First-principles data

DFT-LDA gives Al₂BiScO₆ (space group No. 146) a calculated band gap of 2.91 eV.
DFT (PBEsol) predicts that ordered Ga₀.₅Al₀.₅N (space group No. 156) (+3% biaxial strain in the (0001) plane) has a calculated band gap of 2.42 eV.
AM05 predicts that tetragonal lithium indium oxide (+2.4% biaxial strain in the (001) plane) has a calculated band gap of 1.82 eV. In the lab, LiInO2 (I41/amd) shows an optical gap of 4.0 eV (from a Tauc plot, at an unstated temperature, by diffuse reflectance, on a powder).
AM05 predicts that Sn₆Cu₅Co (space group No. 148) has a calculated band gap of 0.00 eV.